First-principles data

Na2Mg(CO3)2 (R-3) / HSE06 hybrid DFT / calculated minimum vertical gap between the valence and conduction bands: 6.69 eV
Sn2ZrS6 (#164) / r2SCAN meta-GGA / calculated minimum vertical gap between the valence and conduction bands: 2.00 eV
SmCuO2 (R-3m) / HSE06 hybrid DFT (remark: 4f levels left out) / calculated minimum vertical gap between the valence and conduction bands: 3.94 eV
ordered Cs2Sn0.5Si0.5P2 (#111) / r²SCAN+rVV10 / calculated minimum vertical gap between the valence and conduction bands: 1.57 eV
PdNa2Cl6 (#148) / HSE06 hybrid DFT / calculated minimum vertical gap between the valence and conduction bands: 2.72 eV
ThZnP2 (P3m1) / HSE06 hybrid DFT / calculated minimum vertical gap between the valence and conduction bands: 1.62 eV / D_calc: 6.22 g/cc
AgRbSe (#63) / r²SCAN+rVV10 / calculated minimum vertical gap between the valence and conduction bands: 2.47 eV
PbAgSeF (#129) / HSE06 hybrid DFT / calculated minimum vertical gap between the valence and conduction bands: 2.43 eV
Cs4CaF6 (R-3m) / HSE06 hybrid DFT / calculated minimum vertical gap between the valence and conduction bands: 6.67 eV
Na2Ca3AuSb3 (Amm2) / HSE06 hybrid DFT / calculated minimum vertical gap between the valence and conduction bands: 1.08 eV / D_calc: 4.74 g/cc / energy relative to the most stable decomposition products: 66 meV atom⁻¹
Ag2Li4Te3 (#164) / GGA-PBEsol / calculated minimum vertical gap between the valence and conduction bands: 1.46 eV
CrSBr (#59) / HSE06 hybrid DFT / calculated minimum vertical gap between the valence and conduction bands: 1.78 eV [observed: band gap 1.54 eV (FeOCl-type layered, scanning tunnelling spectroscopy)]
ScAgSe2 (#113) / HSE06 hybrid DFT / calculated minimum vertical gap between the valence and conduction bands: 1.39 eV
BaAlH5 (P21) / HSE06 hybrid DFT / calculated minimum vertical gap between the valence and conduction bands: 4.39 eV
SrS2 (#140) / HSE06+D3 / calculated minimum vertical gap between the valence and conduction bands: 2.95 eV / D_calc: 3.69 g/cc / energy relative to the most stable decomposition products: -26 meV atom⁻¹
ordered Cs0.5Rb0.5PH2 (#6) / HSE06 hybrid DFT / calculated minimum vertical gap between the valence and conduction bands: 2.87 eV / D_calc: 2.31 g/cc / energy relative to the most stable decomposition products: 4 meV atom⁻¹